First-principles data

Q: What does derived from HSE06, and from the study of doping limits (r2SCAN+rVV10, against HSE06's band edges) give for RbYS4 (P4/nbm, No. 125)?
A: The width of the Fermi-level window between the doping limits is 2.10 eV.

Task: estimate the r2SCAN+rVV10 result for W2NCl9 (P2_1/c, No. 14).
Answer: total magnetic moment per atom 0.00 Bohr magnetons per atom

Task: estimate the r²SCAN result for CoAlSi (100) (P2_1/m, No. 11).
Answer: E_ads(H) from r2SCAN -0.59 eV, *CO adsorption energy ΔE from r2SCAN -0.75 eV and r2SCAN adsorption energy of H relative to that of CO 0.16 eV

Task: estimate the r²SCAN result for CuNi2O4 (Fd-3m, No. 227).
Answer: calculated density 6.09 g/cm^3, signed distance to the hull of all other phases (positive above) -15 meV atom⁻¹, cohesive energy Ec 4.51 eV atom⁻¹ and D(EF) 0.62 per eV per atom

Task: estimate the r²SCAN result for an interstitial Co atom in NiCu3 (Pm-3m, No. 221) (remark: with the framework broken).
Answer: interstitial cobalt binding energy -4.04 eV

Task: estimate the r²SCAN result for SmPt3Cu2 (P6/mmm, No. 191).
Answer: E_f -0.70 eV atom⁻¹

Q: What does a hydrogen-like model (on r2SCAN+rVV10's band mass) give for an interstitial Zn atom in rock-salt PbSe (Fm-3m, No. 225) (remark: a hydrogen-like estimate)?
A: The EC − ED is 0.00 eV and the deepest defect level measured from the nearest band edge is 0.00 eV.

Task: estimate the r²SCAN result for the (113) surface of NaBi3O4I2 (Amm2).
Answer: surface energy γ 0.43 J/m²

Q: What does r2SCAN+rVV10 give for Ni6SnTeSe (I4mm, No. 107) (remark: the magnetic order is undecided)?
A: The total magnetic moment per atom is 0.03 Bohr magnetons per atom.

Q: What does r²SCAN give for Mn2Pt5Ge (Pbam, No. 55)?
A: The total magnetic moment per atom is 0.00 Bohr magnetons per atom.

Task: estimate the HSE result for AgMg2AlSe4 (Pmn2_1, No. 31).
Answer: computed smallest direct band-gap energy Eg,dir 3.00 eV, calculated density 4.04 g/cm^3 and signed distance to the hull of all other phases (positive above) -3 meV atom⁻¹

Q: What does r2SCAN+rVV10 give for Ti4VSiSb2 (I4/mcm)?
A: The E_f is -0.68 eV atom⁻¹.

Q: What does r²SCAN give for KYMg17 (R3m, No. 160)?
A: The E_f is 0.02 eV atom⁻¹.

Task: estimate the r²SCAN result for Hf4MoC3N2 (R-3m).
Answer: E_f -1.25 eV atom⁻¹

Task: estimate the r²SCAN result for WNi2 (013) (Immm, No. 71) (non-spin-polarized).
Answer: work function φ 5.03 eV

Task: estimate the band alignment in G0W0 (on r2SCAN's bands) result for the (010) surface of TaSbO4 (Pbcn) (remark: the crystal distorts in a learned potential).
Answer: G₀W₀ ionisation potential (IP) 7.08 eV and EA (G0W0, most stable surface) 3.13 eV

Task: estimate the a hydrogen-like model (on r2SCAN+rVV10's band mass) result for interstitial Cu in Ag2HgSnTeS3 (Cm) (remark: a hydrogen-like estimate).
Answer: EC − ED 0.01 eV and deepest defect level measured from the nearest band edge 0.01 eV

Task: estimate the r²SCAN result for Al8Sb7N (F-43m).
Answer: computed Eg 0.00 eV

Task: estimate the HSE06 with spin-orbit coupling result for wurtz-stannite Cu2HgSiS4.
Answer: Eg,dir − Eg (HSE06+SOC) 0.00 eV and HSE06 energy gap without minus with spin-orbit interaction 0.00 eV

Q: What does r²SCAN give for CrAl3 (I4/mmm, No. 139) (non-spin-polarized)?
A: The volume is 13.9 A^3/atom.

Q: What does r²SCAN give for Sr5Ti2N6 (001) (P-1, No. 2)?
A: The surface energy γ is 0.71 J/m².

Q: What does r²SCAN give for MoN (P6_3/mmc, No. 194)?
A: The computed Eg is 0.00 eV.
In experiments on MoN (P63mc), the band gap is 0 eV (a metal, no gap).

Task: estimate the the study of doping limits (r2SCAN, against HSE06's band edges) result for CdAl4O7 (C2/c, No. 15).
Answer: n-type dopability limit below the conduction-band minimum (CBM) 0.09 eV and EF − EV at the p-type doping limit 1.41 eV

Task: estimate the r²SCAN result for Th3P4-type La3Te4 (310).
Answer: surface energy γ 0.55 J/m²